At the HSE06 hybrid DFT level, the neutral Nb_Na defect (14-fold site) in NbNa₃S₂Se₂ in Fmm2 (supercell of 32 atoms) shows a mean outward shift of the defect site's first shell of neighbours of -0.164 Å and a largest shift of a host atom of 1.222 Å.

At the r2SCAN meta-GGA level, substitutional vanadium on the Fe site in FeLa₂LiO₆ in R3̄ (1 out of 4) (remark: not the ground state) shows a lattice constant a of 5.460 Å, a lattice constant c of 13.12 Å, a mean distance from the doped site to its 6 nearest neighbours of 1.867 Å and a change in volume per atom of 0.724 %.

At the TM level, Sn₅CdSe₆ in C2/m (remark: doubtful: it includes the strain energy of another functional's geometry) shows a formation energy of -0.45 eV per atom.

At the r2SCAN meta-GGA level, the (11-20) surface of Pt3Ni4 in R-3m (6.6 Å film) shows a surface energy of 2.08 J/m².

At the r2SCAN meta-GGA level, NiPtIrHf in Pmmm shows a density of states within about 0.4 eV of the Fermi level of 0.448 states/eV per atom, a spin polarisation near the Fermi level of -40.45 % and a largest spin moment on one atom of 0.535 μB.

At the TPSSh level, the Hg_Zn defect in ZnKP in P6̄m2 (12.5% Hg-doped) shows a calculated widest gap near the Fermi level of 1.188 eV and a calculated gap between filled and empty levels of 1.188 eV.

At the AM05 level, Al substituting for Ga in La3Ga4Cl in I4/mcm (1 in 16) shows a density of states within about 0.4 eV of the Fermi level of 0.419 states/eV per atom.

At the r2SCAN meta-GGA level, Mg2Zn4Se5Te in Cm shows an electron effective mass of 0.15 electron masses.

According to HSE06 hybrid DFT, a neutral La vacancy in LaBiO3 in P21/c (40-atom cell, from the pure elements) (remark: doubtful: it includes the strain energy of another functional's geometry) has a formation energy of 9.02 eV.

According to HSEsol, the neutral V_O defect (site 1 of 5) in Cd₅B₃O₉F in Cm (supercell of 36 atoms) has a calculated widest gap near the Fermi level of 2.661 eV and a calculated gap between filled and empty levels of 2.661 eV.

According to SevenNet-0 (machine-learned potential), Cu substituting for Ti in ramsdellite TiO2 in Pnma (1 in 8) has a substitution energy of 9.12 eV.

At the DFT (PBEsol) level, the Ga_B defect (site 5 of 5) in MgB₇ in Imma (1 out of 56) (remark: doubtful: it relaxed to a cell whose proportions differ from the given one's by over 8%) shows a substitution energy of 2.89 eV.

According to HISS, zircon-type LuVO4 in I41/amd has a calculated widest gap near the Fermi level of 5.388 eV and a calculated gap between filled and empty levels of 5.388 eV. When LuVO4 (I41/amd) is measured, the band gap is 3.79 eV (normal-incidence reflectance maximum).

At the DFT (PBEsol) level, the neutral Ni_Sn defect in Sn₂NiY₆ in P6̄2m (supercell of 27 atoms) shows a mean outward shift of the defect site's first shell of neighbours of -0.095 Å and a largest shift of a host atom of 0.321 Å.

According to HSE06 hybrid DFT, Zn₃Au₅PdMg₃ in Imm2 (remark: doubtful: the cell and its end members may not have kept one structure) has an energy of mixing from MgPd2Zn and MgAu2Zn in the I4/mmm structure of 0.704 meV/atom.

According to PBEsol+DMFT, Rh substituting for Ir in LaCuIrGe2 in I-4m2 (1 in 5) has a largest lasting moment of a d shell in the paramagnet of 0.121 μB and a largest instantaneous moment of a d shell of 1.164 μB.

According to rev-vdW-DF2, the neutral I_Br defect in SnCs₂Br₄I₂ in I4/mmm (36-atom supercell, elemental reference states) (remark: doubtful: it includes the strain energy of another functional's geometry) has a formation energy of 0.38 eV.

According to DFT-LDA, the CoMoSi(110) surface in F4̄3m (7.8 Å thin film) has a largest spin moment on one atom of 0.001 μB.

According to HISS, the AlInBP₃(110) surface in Pmn2₁ (10.5 Å thin film) has an ionization energy of 5.43 eV.

According to HSE06 hybrid DFT, the (10-10) surface of Y6AlTe2 in P-62m (14.2 Å film) has a calculated band gap of 0.00 eV.

According to r2SCAN meta-GGA, Cu2O in Pn-3m has a formation energy of -0.49 eV per atom. Experiment gives it a formation enthalpy of -169 kJ/mol, or -0.584 eV/atom (298 K).

According to MS1, the SnPb₂STe₂(112̄0) surface in P3m1 (11.0 Å thin film) has an ionization energy of 4.65 eV.

According to DFT (PBEsol), a (10-10) film of Sc3Ga (about 11 Å thick, with Fe for the outermost Sc) has a magnetic moment of 0.74 μB per atom.

According to SevenNet-0 (machine-learned potential), the (001) surface of DySe in Fm-3m (11.5 Å film) has a surface energy of 0.33 J/m².

At the BEEF-vdW level, the Cl_Br defect (site 2 of 2) in CaH₂PbO₂Br₂ in Cm (1 out of 8) (remark: doubtful: it includes the strain energy of another functional's geometry) shows a substitution energy of -0.32 eV.

According to HSE06 hybrid DFT, the neutral V_P defect in Ti₆BP₂ in P6̄2m (27-atom supercell, elemental reference states) (remark: doubtful: it includes the strain energy of another functional's geometry) has a formation energy of 5.55 eV.

At the DFT-LDA level, the B_C defect (5-fold site) in CaC₂-III in C2/m (1 out of 16) shows a net spin moment of the cell of 1 μB and a largest spin moment on one atom of 0.324 μB.

According to AM05, the Pb_Ag defect in ordered Rb₀.₅K₀.₅AgTe in P3̄m1 (1 out of 8) (remark: doubtful: the moment doesn't fit the electron count, so bands are partly filled on this k-mesh) has a net spin moment of the cell of 0.889 μB and a largest spin moment on one atom of 0.494 μB.

At the r2SCAN meta-GGA level, GaBiO₃ in R3̄ shows a formation energy of -1.64 eV per atom.

According to PBEsol+DMFT, a 2D sheet of MnRhSe₄ in P2/m (1 ML) has a calculated band gap of 0.00 eV.

According to MACE-MPA-0 (machine-learned potential), Zn₂SiO₄-V has a formation energy of -2.08 eV per atom. When Zn2SiO4 (R-3) is measured, the formation enthalpy is -1643.1 kJ/mol (298 K).

According to HSE06 hybrid DFT, SnPbO₃ in R3̄ (remark: doubtful: it relaxed to a cell whose proportions differ from the given one's by over 8%) has a formation energy of -1.45 eV per atom.